Computed values

At the DFT (PBE) level, NbZrHf₂S₈ (P-3m1, trigonal) (-1% biaxial strain parallel to (0001)) shows a density of states within about 0.4 eV of the Fermi level of 0.204 states/eV per atom.
At the DFT (PBEsol) level, CuInO (Aem2, orthorhombic) (uniaxial strain ε = -1.5% along [100]) (remark: doubtful) shows a uniaxial stress, positive in tension of -0.275 GPa.
At the PET-OMat-S (machine-learned potential) level, PtPdGeSi (P4mm) shows a lowest optical phonon at the zone centre (negative if imaginary) of 92.59 cm⁻¹.
According to DFT (r2SCAN), cubic perovskite MgCsF₃ has a bulk modulus of 75 GPa.
According to PBE+D3(BJ), ordered MoS₀.₅Se₁.₅ (P2/m, monoclinic) has a volume of 19.1 Å³ per atom.
At the PBE+D3(BJ) level, P2Te3 (Pnma) (remark: doubtful: the gap is so narrow that the bands may be crossed or inverted) shows a calculated smallest direct gap of 0.382 eV.
At the Stillinger-Weber (force field) level, ordered HgS₀.₇₅Te₀.₂₅ (P3m1, trigonal) shows a volume of 26.9 Å³ per atom.
At the DFT (PBE) level, PtNi₃ (R-3m, rhombohedral) shows a volume of 12.4 Å³ per atom.
According to DFT (PBE), InAg (P-6m2, hexagonal) has a density of states within about 0.2 eV of the Fermi level of 0.313 states/eV per atom and a mean Fermi velocity of 11.09 10⁵ m/s.
At the DFT (PBEsol) level, NaNbSe2 (P63/mmc) (remark: without LO-TO splitting) shows a highest zone-center phonon frequency of 315 cm⁻¹.
At the PET-OMat-S (machine-learned potential) level, Pd₂Si (Fm-3m, cubic) (remark: without LO-TO splitting) shows a highest zone-center phonon frequency of 307 cm⁻¹.
According to DFT (PBE), TaPb₂ScO₆ (Amm2, orthorhombic) has a lattice constant a of 8.183 Å, a lattice constant b of 5.849 Å, a lattice constant c of 5.950 Å, a density of 8.586 g/cm³, a mean distance to the nearest neighbour of 2.057 Å and a shortest distance from Sc to its first shell of neighbours of 2.026 Å.
At the DFT (r2SCAN) level, La3Mg (Pm-3m) shows a Poisson's ratio (Hill average) of 0.231, a longitudinal speed of sound in a polycrystal of 3.234 km/s, a transverse speed of sound in a polycrystal of 1.913 km/s and an elastic Debye temperature of 194.9 K.
According to DFT (PBE), Co₂Y₃Si₂ (Pbcm, orthorhombic) has a largest spin moment on one atom of 0.000 μB.
At the PET-MAD-S 1.6 (machine-learned potential) level, WSnNa₆O₈ (P2, monoclinic) (+1.2% biaxial strain parallel to (001)) shows a volume of 12.3 Å³ per atom.
At the DFT (PBEsol) level, Tl₂CuAgS₄ (I-4, tetragonal) shows a formation energy of -0.21 eV per atom.
According to DFT (PBE), K3GaSe3 (P21/c) has a hole mass (harmonic mean over directions) of 1.953 m_e.
At the DFT (r2SCAN) level, NbTiGe₄ (F222, orthorhombic) (at p = 5 GPa) shows a calculated band gap of 0.00 eV.
According to DFT (r2SCAN), a freestanding sheet of ordered Ge₀.₅Sn₀.₅SSe has a calculated smallest direct gap of 0.685 eV.
According to AM05, Ti3VWC5 (R3m) has a density of states within about 0.2 eV of the Fermi level of 0.316 states/eV per atom.
At the DFT (r2SCAN) level, Sr₂GeSi₂O₈ (P4bm, tetragonal) (remark: doubtful: it includes the strain energy of another functional's geometry) shows a formation energy of -2.89 eV per atom.
According to DFT (r2SCAN), ordered W₀.₅Mo₀.₅N (P3m1, trigonal) (-1.2% biaxial strain parallel to (0001)) has a density of states within about 0.4 eV of the Fermi level of 0.646 states/eV per atom.
According to DFT (PBE), In₃As₂Sb (P3m1, trigonal) (remark: without LO-TO splitting) has a highest zone-center phonon frequency of 198 cm⁻¹.
At the DFT (r2SCAN) level, wurtzite SiGe (P63mc) shows an elastic constant C33 of 208.0 GPa, an elastic constant C44 of 50.71 GPa, a Poisson's ratio (Hill average) of 0.196, a Vickers hardness (empirical estimate) of 9.652 GPa, a longitudinal speed of sound in a polycrystal of 6.562 km/s and a transverse speed of sound in a polycrystal of 4.034 km/s.
According to DFT (PBEsol), SnTi₂PbS₆ (P4/mmm, tetragonal) has a formation energy of -0.77 eV per atom.
At the DFT (PBEsol) level, a freestanding sheet of CdI₂ shows a lowest optical phonon at the zone centre (negative if imaginary) of 51.84 cm⁻¹.
According to hybrid DFT (HSE06), ordered Cd₀.₅Zn₀.₅O (P3m1, trigonal) (-3% strain along the [0001] axis, no transverse cell relaxation) has a calculated band gap of 1.23 eV.
At the hybrid DFT (HSE06) level, InNaTe₂ (I4/mcm, tetragonal) shows a calculated band gap of 1.33 eV.
At the DFT (PBE) level, FeGa3 (P42/mnm) (-1% biaxial strain in the (001) plane) shows a volume of 16.1 Å³ per atom. Experiment gives unstrained FeGa3 (P42/mnm) a volume of 16.07 Å³/atom (diffraction).
At the DFT (PBEsol) level, TlSbPBr (R3m, rhombohedral) ((0001)-plane biaxial strain: +1.6%, cell clamped out of plane) shows a mean distance to the nearest neighbour of 2.895 Å, a shortest distance from Tl to its first shell of neighbours of 3.106 Å and a longest distance from Tl to its first shell of neighbours of 3.220 Å.
According to DFT (PBEsol), PbHfSr₂O₆ (Fm-3m, cubic) (at p = 5 GPa) has a volume of 14.0 Å³ per atom.
At the DFT (LDA) level, alpha-PbO2-type TiO₂ (uniaxial strain ε = +1.6% along [001]) shows a lowest optical phonon at the zone centre (negative if imaginary) of 152.1 cm⁻¹.